According to r2SCAN+rVV10, rhombohedral dibismuth triselenide (R-3m) has a volume per atom of 29 Å^3/atom. In the lab, it shows a volume of 28.38 Å³/atom (diffraction).